Simulation summary

Q: What does BLYP give for tetragonal PtNi4 [I4/m, No. 87]?
A: The magnetic moment is 0.56 μB/atom.

Task: estimate the HSE06 hybrid DFT result for monoclinic Y3Bi5O4 [C2, No. 5].
Answer: density of states within about 0.4 eV of the Fermi level 0.266 states/eV per atom

Task: estimate the r2SCAN meta-GGA result for Mg4ZnS3Se2 [R3m].
Answer: electron effective mass 0.22 m_e

Q: What does DFT-LDA give for hexagonal TiAgAl2 [P-6m2, No. 187]?
A: The density of states within about 0.2 eV of the Fermi level is 0.445 states/eV per atom, the mean Fermi velocity is 4.006 10⁵ m/s, the shear modulus (Hill average) is 66.29 GPa, the Young's modulus (Hill average) is 168.7 GPa, the elastic constant C11 is 194.8 GPa and the elastic constant C12 is 82.37 GPa.

Task: estimate the HSE12s+SOC result for trigonal MgLaPt2Al2 [P-3m1, No. 164].
Answer: density of states within about 0.2 eV of the Fermi level 0.487 states/eV per atom

Q: What does r2SCAN meta-GGA give for Ru2PtAl3 [Cmmm] (at 4.5 GPa)?
A: The longest distance from Al to its first shell of neighbours is 3.042 Å and the change in volume is -1.943 %.

Task: estimate the HSE06 hybrid DFT result for tetragonal CeFeGe3 [I4mm, No. 107] (+1% uniaxial deformation along [001]).
Answer: calculated band gap 0.00 eV
In experiments on unstrained CeFeGe3 (BaNiSn3 type, I4mm), the band gap is 0 eV (a metal, no gap).

Task: estimate the HSE12 result for Cu2Sb-type MnAlGe (under biaxial strain of +2% in the (110) plane, other dimensions fixed).
Answer: density of states within about 0.2 eV of the Fermi level 0.285 states/eV per atom, spin polarisation near the Fermi level -7.64 % and largest spin moment on one atom 4.202 μB
Experimentally, unstrained MnAlGe (P4/nmm) has an ordered moment of 1.4 μB (powder, for Mn, neutron diffraction).

Task: estimate the HSE06 hybrid DFT result for cubic Ba6ZrO8 [Fm-3m, No. 225].
Answer: calculated band gap 4.03 eV

Q: What does DFT (PBEsol) give for rhombohedral NiCu2In4 [R-3m, No. 166] (+3% (0001) biaxial strain)?
A: The volume is 19.4 Å³/atom.

Q: What does PET-OMat-S+D3(BJ) (machine-learned potential) give for orthorhombic AlInGa4P2As4 [C222, No. 21]?
A: The longitudinal speed of sound in a polycrystal is 5.000 km/s, the transverse speed of sound in a polycrystal is 2.813 km/s and the elastic Debye temperature is 328.6 K.

Task: estimate the r2SCAN meta-GGA result for hexagonal ScCuSi [P6_3/mmc, No. 194] (+0.8% (0001) biaxial strain).
Answer: volume 16.0 Å³/atom